{"compound": "Ba2Sb2O2Te3", "space_group": "C2/m", "method": "r2SCAN", "volume [A^3/atom]": 30.1}
{"compound": "Zr-Zn-In compound Zr2ZnIn", "space_group": "Cmmm", "method": "PBEsol", "intrinsic resistivity at 300 K [μΩ·cm]": 23.9}
{"compound": "In4Te3N", "space_group": "Pm-3m", "method": "PBEsol", "heat of formation [eV atom⁻¹]": 0.29}
{"compound": "Pb2HgZn3O6 (lead mercury zinc oxide)", "space_group": "P3m1", "method": "MACE-MPA-0 (machine-learned potential)", "heat of formation [eV atom⁻¹]": -1.11}
{"compound": "TiPdB (titanium palladium boride)", "space_group": "P-3m1", "method": "r2SCAN+rVV10", "electronic density of states near the Fermi level (within about 0.2 eV) [states/eV per atom]": 0.365}
{"compound": "CsIrTe2 (cesium iridium telluride)", "space_group": "R-3m", "system": "uniaxial strain ∥ [0001]: +1.5%", "method": "AM05", "theoretical VBM–CBM gap [eV]": 0.80}
{"compound": "Pd-Au-Co-Sn compound PdAuCoSn2", "space_group": "P3m1", "method": "MS1", "electronic density of states near the Fermi level (within about 0.2 eV) [states/eV per atom]": 0.444}
{"compound": "In5P4Sb", "space_group": "Imm2", "method": "r2SCAN", "lattice parameter along the a axis [angstrom]": 4.266, "lattice parameter b [angstrom]": 21.35, "c lattice constant [angstrom]": 6.022, "density ρ [g/cm³]": 4.964, "mean nearest-neighbour (NN) spacing [angstrom]": 2.582, "shortest In–X distance (X in the first shell) [angstrom]": 2.555}
{"compound": "LaSc3S4 (lanthanum scandium sulfide)", "space_group": "Pm-3m", "system": "-0.75% (001) biaxial strain", "method": "HSE06", "volume [A^3/atom]": 19.6}
{"compound": "Sc-Ir-Co-In compound ScIrCoIn", "space_group": "F-43m", "method": "optB86b-vdW", "lowest Γ-point phonon frequency excluding acoustic modes (imaginary reported as negative) [1/cm]": 156.8}
{"compound": "K2BaSrI6 (potassium barium strontium iodide)", "space_group": "R3", "system": "-1.5% (0001) biaxial strain, out-of-plane dimension fixed", "method": "r2SCAN0", "theoretical VBM–CBM gap [eV]": 6.18}
{"compound": "Sr2IBr3", "space_group": "P-4m2", "method": "r2SCAN", "density ρ [g/cm³]": 4.133, "mean nearest-neighbour (NN) spacing [angstrom]": 3.266, "lattice parameter along the a axis [angstrom]": 5.358, "c lattice constant [angstrom]": 7.584, "mean Sr-site bond distance (CN = 8) [angstrom]": 3.283}
{"compound": "Hf-Fe-Ni compound Hf4FeNi", "space_group": "P4/mmm", "system": "constrained to the Ti4FeNi lattice", "method": "HSE06", "theoretical VBM–CBM gap [eV]": 0.00}
{"compound": "Na3Bi2SbTe6", "space_group": "C2/m", "method": "HSE06", "remark": "doubtful: it includes the strain energy of another functional's geometry", "NaBiTe2–NaSbTe2 mixing energy (R-3m endmembers as reference) [meV atom⁻¹]": 0.399}
{"compound": "V-Pd compound VPd7", "space_group": "I4/mmm", "method": "optB88-vdW", "electronic density of states near the Fermi level (within about 0.2 eV) [states/eV per atom]": 1.013}
{"compound": "GaAlSb2 (gallium aluminum antimonide)", "space_group": "Pmm2", "method": "r2SCAN", "lowest Γ-point phonon frequency excluding acoustic modes (imaginary reported as negative) [1/cm]": 47.35}
{"compound": "K2TaNbO6 (potassium tantalum niobium oxide)", "space_group": "Imm2", "system": "+1% (010) biaxial strain", "method": "PBEsol", "volume [A^3/atom]": 12.9}
{"compound": "MoV2N (molybdenum vanadium nitride)", "space_group": "C2/m", "method": "LDA", "electronic density of states near the Fermi level (within about 0.2 eV) [states/eV per atom]": 0.766, "avg. Fermi velocity vF [10⁵ m/s]": 3.562}
{"compound": "In4GeP2S", "space_group": "I-42m", "method": "PET-MAD-S 1.6 (machine-learned potential)", "VRH shear modulus G [GPa]": 23.23, "Young's modulus (Voigt–Reuss–Hill average) [GPa]": 61.40, "elastic stiffness constant C11 [GPa]": 73.80, "elastic stiffness constant C12 [GPa]": 49.40, "elastic stiffness constant C13 [GPa]": 47.00, "elastic stiffness constant C33 [GPa]": 82.58}
{"compound": "Na2PbGeSe4", "space_group": "Cm", "system": "+2.25% (010) biaxial strain", "method": "SevenNet-l3i5 (machine-learned potential)", "remark": "without LO-TO splitting", "highest Γ-point phonon frequency [1/cm]": 253}
{"compound": "CsPSO2", "space_group": "Immm", "method": "PBEsol+D3(BJ)", "remark": "doubtful: it relaxed to a cell whose proportions differ from the given one's by over 8%", "volume [A^3/atom]": 22.2, "experiment": "CsPSO2 (P21/c): volume = 23.69 Å³/atom (diffraction)"}
{"compound": "SrS3 (strontium sulfide)", "space_group": "Pc", "method": "r2SCAN", "volume [A^3/atom]": 25.2}
{"compound": "CsLiTe (cesium lithium telluride)", "space_group": "P-6m2", "method": "HSE12", "theoretical lowest direct band-gap energy E_dir [eV]": 3.146}
{"compound": "PtNi3O6 (platinum nickel oxide)", "space_group": "R3", "system": "+2% (0001) biaxial strain", "method": "r2SCAN", "theoretical VBM–CBM gap [eV]": 0.57}